First-principles data

| formula | symmetry | system | functional | remark | result | experiment |
|---|---|---|---|---|---|---|
| TiPtHg | P4/nmm, No. 129 | - | MACE-MPA-0 (machine-learned potential) | - | bulk modulus B_0 93 GPa | - |
| HfTi2 | P-6m2, No. 187 | - | SCAN | - | DOS near E_F (about ±0.2 eV) 0.996 states/eV per atom; average band velocity magnitude at E_F 2.513 10⁵ m/s | - |
| pyrite-type zinc dioxide | - | -3% biaxial strain in the (001) plane | SCAN | - | calculated direct band gap 2.930 eV | - |
| LaMo2Si2N | I4/mmm, No. 139 | - | SevenNet-l3i5 (machine-learned potential) | - | volume 17.3 Å^3/atom | - |
| Y2Si2S7 | C2/m | - | SevenNet-l3i5 (machine-learned potential) | - | bulk modulus B_0 53 GPa | - |
| Ta5Mo | P-3m1, No. 164 | - | SevenNet-0 (machine-learned potential) | - | single-crystal elastic constant C44 21.44 GPa; VRH Poisson's ratio 0.455; longitudinal sound velocity v_l (polycrystalline) 3.835 km/s; polycrystalline transverse sound velocity 1.097 km/s; Debye temperature from elastic wave velocities 142.7 K | - |
| TiMoSi2 | Pmn21, No. 31 | - | SevenNet-0 (machine-learned potential) | - | volume 14.4 Å^3/atom | - |
| ordered Ba0.5Sr0.5Cl2 | R-3m, No. 166 | - | PBEsol | - | bulk modulus B_0 36 GPa | - |
| La2Ni3Ge | P-6m2, No. 187 | -0.5% biaxial strain in the (0001) plane | MACE-MPA-0 (machine-learned potential) | - | volume 20.3 Å^3/atom | - |
| TiNi3Zn2 | P4/mmm | - | r2SCAN | - | room-temperature resistivity 15.4 μΩ·cm | - |
| Cd2Zn3STe4 | R3m, No. 160 | - | r2SCAN | - | volume 29.2 Å^3/atom | - |
| Hg3Zn2Se2Te3 | Imm2, No. 44 | - | Stillinger-Weber (force field) | - | arithmetic mean of the Voigt and Reuss shear moduli 16.18 GPa; E_VRH 43.70 GPa; VRH Poisson's ratio 0.351; longitudinal sound velocity v_l (polycrystalline) 3.103 km/s; polycrystalline transverse sound velocity 1.488 km/s; Debye temperature from elastic wave velocities 162.3 K | - |
| La2ScSnN | P4/mmm, No. 123 | - | vdW-DF | doubtful: the average over energy may be far from the value at the Fermi level itself, and can even change the other way | DOS near E_F (about ±0.2 eV) 0.973 states/eV per atom | - |
| Ni3Sn-type La3Al | P63/mmc, No. 194 | - | AM05 | - | calculated E_g 0.00 eV | band gap = 0 eV (a metal, no gap) |
| ScSbF6 | C2/m | - | PBEsol | - | density 3.170 g/cm^3; mean nearest-neighbor separation 2.038 angstrom; a 10.24 angstrom; lattice constant b 5.953 angstrom; lattice constant c 5.911 angstrom; lattice angle β of the conventional cell 125.3 degrees | - |
| BaEuRu2Ir2Ge4 | C222, No. 21 | - | r2SCAN | - | E_f -0.65 eV per atom | - |
| PbMgSSe | P-4m2 | on the lattice of CdMgSSe | evGW0@r2SCAN | - | calculated direct band gap 0.884 eV | - |
| Cu3Au-type PtCu3 | - | at 3 GPa | LDA | - | frequency of the lowest Γ-point optical mode (negative values denote imaginary frequencies) 147.6 cm^-1 | - |
| W3Ir5 | Amm2, No. 38 | - | HSE06 | - | E_f -0.37 eV per atom | - |
| HfCl4 | I41/amd | - | PBEsol | - | ε_s 14.8 | - |
| Na3Ir3SeS5 | Cm | - | PBEsol | doubtful | harmonic average of the effective mass of holes over crystal directions 0.915 mₑ | - |
| lithium tetrathioantimonate (Li3SbS4) | P-43m, No. 215 | +1% biaxial strain in the (001) plane | r2SCAN | without LO-TO splitting | highest-frequency Γ mode without LO–TO splitting 394 cm^-1 | - |
| Ta2CN | Amm2, No. 38 | - | PET-OMat-S (machine-learned potential) | - | volume 11.9 Å^3/atom | - |
| cadmium aluminum oxide (CdAl2O4) | Pnma, No. 62 | - | r2SCAN | - | density 5.816 g/cm^3; mean nearest-neighbor separation 1.971 angstrom; a 8.910 angstrom; lattice constant b 2.852 angstrom; lattice constant c 10.35 angstrom; average distance from the Cd site to its 8 nearest neighbors 2.395 angstrom | - |